Calculated properties

| crystal | space group | system | functional | remark | result | expt. |
|---|---|---|---|---|---|---|
| GeSi4 | R3m | +2% uniaxial strain along [0001] | GFN1-xTB (tight binding) | - | electron effective mass 0.36 electron masses | - |
| SnSi2Ge3 | I-4m2 | +2% biaxial strain in the (001) plane | LDA | without LO-TO splitting | highest zone-center phonon 383 cm⁻¹ | - |
| Al2Cu3Ni3 | P-4m2 | - | r²SCAN | doubtful: it includes the strain energy of another functional's geometry | formation energy -0.34 eV per atom | - |
| Pt8Ge3Si5 | Pm | - | PBEsol | - | density of states within about 0.4 eV of the Fermi level 0.254 states/eV per atom | - |
| CuScRbN2 | P-4m2 | +3.6% shear strain between [100] and [001] | PBE | - | density of states within about 0.2 eV of the Fermi level 0.524 states/eV per atom; spin polarisation near the Fermi level 22.72 %; largest spin moment on one atom 0.222 μB; energy relative to the unstrained cell 0.145 meV/atom; shear stress 0.067 GPa | - |
| ScLaB2O6 | R-3 | +1.5% uniaxial strain along [11-20], other dimensions held | PBEsol | - | energy relative to the unstrained cell 1.906 meV/atom; uniaxial stress, positive in tension 3.938 GPa | - |
| hafnium zirconate (HfZrO4) | Pmmn | +2% biaxial strain in the (001) plane | PBEsol | - | electron effective mass 0.84 electron masses | - |
| GeSi5 | Pmma | -2.4% uniaxial strain along [010] | r²SCAN | - | hole mass (harmonic mean over directions) 0.204 m_e; energy relative to the unstrained cell 6.591 meV/atom; uniaxial stress, positive in tension -4.311 GPa | - |
| Ta2NbCo9 | P4/mmm | - | LDA | - | volume 11.3 Å³ per atom | - |
| AlGaO3 | R32 | R32 order with 12% unlike pairs | LDA | doubtful: it includes the strain energy of another functional's geometry | formation energy -2.78 eV per atom | - |
| Hf2ZrS6 | - | sheet, -1% biaxial strain in its plane | PBE | - | ionization energy 6.25 eV | - |
| GeSi2O6 | C2 | - | PBEsol | - | formation energy -2.38 eV per atom | - |
| WK2Br3I3 | R3m | - | PBE | - | volume 38.1 Å³ per atom | - |
| HfZrTi2Si8 | C222 | +3.6% shear strain between [100] and [001] | PBEsol | - | mean distance to the nearest neighbour 2.581 Å; shortest distance from Ti to its first shell of neighbours 2.602 Å; longest distance from Ti to its first shell of neighbours 2.882 Å | - |
| InBa2NbO6 | P4/mmm | - | r²SCAN | - | computed band gap 0.33 eV | - |
| hcp cobalt metal | P63/mmc | - | PBEsol | - | volume 10.3 Å³ per atom | volume = 11.08 Å³/atom (diffraction) |
| Al2CuRh | P4/mmm | +2% biaxial strain in the (001) plane, other dimensions held | PBEsol | without LO-TO splitting | highest zone-center phonon 347 cm⁻¹ | - |
| Li2BiNbO6 | R3 | +1.5% uniaxial strain along [0001], other dimensions held | PBEsol | - | energy relative to the unstrained cell 1.387 meV/atom; uniaxial stress, positive in tension 3.271 GPa | - |
| AlMn6BSb | P-6 | no spin | WC | doubtful: it includes the strain energy of another functional's geometry | energy relative to the ferromagnetic start 209.6 meV per Mn atom | - |
| Mo3TaN4 | R-3m | at 6 GPa | PBE | - | change in volume -1.776 % | - |
| YPaO4 | I41/amd | +4.5% biaxial strain in the (001) plane | r2SCAN+D3(BJ) | - | computed smallest direct gap 2.923 eV | - |
| rhombohedral lithium metaniobate | R3c | +1.6% uniaxial strain along [11-20] | HSE06 | - | computed band gap 4.83 eV | unstrained LiNbO3 (R3c): band gap = 3.76 eV (powder, diffuse reflectance) |
| NbTiSiGe | Pmm2 | - | PBE | - | volume 16.1 Å³ per atom | - |
| PdCo | P4/mmm | +2% biaxial strain in the (001) plane | r²SCAN | - | computed band gap 0.00 eV | unstrained Pd0.5Co0.5 (alloy): band gap = 0 eV (metallic, no gap) |
| MnZnPI | Cm | +2.25% biaxial strain in the (010) plane | BLYP | - | magnetic moment 0.00 μB per atom | - |
| Te2V2O9 | Fdd2 | - | PBE+U | - | largest spin moment on one atom 0.000 μB | - |
| WNb3TaC5 | R3m | - | PBEsol | - | density of states within about 0.2 eV of the Fermi level 0.363 states/eV per atom | - |
| BaHgFeAs2 | F222 | - | PET-OMat-S (machine-learned potential) | - | formation energy -0.27 eV per atom | - |
| Ga5P3As2 | R3m | - | r²SCAN | - | hole mass (harmonic mean over directions) 0.187 m_e | - |
| V6GaSi | Pm-3 | -3% biaxial strain in the (001) plane | PBEsol | - | volume 12.5 Å³ per atom | - |
| alpha-MoSi2 | I4/mmm | at 12 GPa | PBEsol | - | lattice constant a 3.138 Å; lattice constant c 7.720 Å; density 6.646 g/cm³; mean distance to the nearest neighbour 2.560 Å; shortest distance from Mo to its first shell of neighbours 2.561 Å; longest distance from Mo to its first shell of neighbours 2.580 Å | MoSi2 (I4/mmm) at ambient pressure: density = 6.2 g/cm³ (pore-free); MoSi2 (tetragonal, I4/mmm) at ambient pressure: a = 3.2, c = 7.85 Å |
| CoSi2 | P-3m1 | on the lattice of CoGe2 | PBE | - | computed band gap 0.00 eV | - |